DFT results

trigonal Hf3MoS8 in P-3m1
functional: HSE06
computed band-gap energy: 0.00 eV

GeSi4C5 in I-4
functional: PBEsol
computed band-gap energy: 1.36 eV

wurtzite GaN in P63mc, -2% biaxial strain in the (0001) plane
functional: HSE06+D3(BJ)
computed band-gap energy: 3.08 eV
measured: unstrained GaN (wurtzite, P63mc): band gap = 3.42 eV

rhombohedral ZnCdTe2 in R3m
functional: HSE06@PBE
computed band-gap energy: 1.54 eV

monoclinic InAlAsSb in Pm, in the GaAlAsSb lattice
functional: B3LYP
computed band-gap energy: 1.22 eV

t-hafnium dioxide, biaxial ε∥ = -2.4%, (100) plane
functional: HSE06@PBE
computed band-gap energy: 6.37 eV
measured: unstrained HfO2 (monoclinic, P21/c): band gap = 5.7 eV

rhombohedral CdZnO2 in R3m, shear strain of +1.12% between the [11-20] and [0001] directions
functional: PBE
remark: doubtful: so small a gap may close between the k-points
computed band-gap energy: 0.03 eV

triclinic silicon dioxide in P1, +1% (001) biaxial strain, out-of-plane dimension fixed
functional: HSE06@PBE
computed band-gap energy: 7.42 eV
measured: unstrained SiO2 (phase not stated): band gap = 8.95 eV

Be3HgO4 in I-42m
functional: HSE06@PBE
computed band-gap energy: 3.07 eV

PbSe in Fm-3m, on the lattice of PbS
functional: PBE
remark: doubtful: the gap is so narrow that the bands may be crossed or inverted
computed band-gap energy: 0.09 eV
measured: unstrained PbSe (NaCl type, Fm-3m): band gap = 0.26 eV (at L)

tetragonal Mg2CuZnS4 in P4mm
functional: PBE
computed band-gap energy: 0.00 eV

orthorhombic BaSrHfTiO6 in Pmm2, biaxial ε∥ = -4.5%, (001) plane
functional: GW (G₀W₀@PBE)
computed band-gap energy: 4.74 eV

monoclinic titanic chloride in P2/c, biaxial ε∥ = -1.6%, (001) plane
functional: LDA
computed band-gap energy: 2.29 eV

α-gallium orthophosphate, shear strain of +3% between the [1-100] and [0001] directions
functional: r²SCANh
remark: doubtful: the step to a band edge, which was taken from another method's bands, may not hold here
computed band-gap energy: 6.02 eV
measured: unstrained GaPO4 (P3121): band gap = 7.1 eV

orthorhombic strontium zirconium oxide in Imma, in the SrRuO3 lattice
functional: revPBE
computed band-gap energy: 3.93 eV

ilmenite-type LiNbO3 in R-3
functional: HSE06@PBE
computed band-gap energy: 5.90 eV
measured: LiNbO3 (R3c): optical gap = 3.78 eV (single crystal, indirect, non-reduced crystal, optical absorption)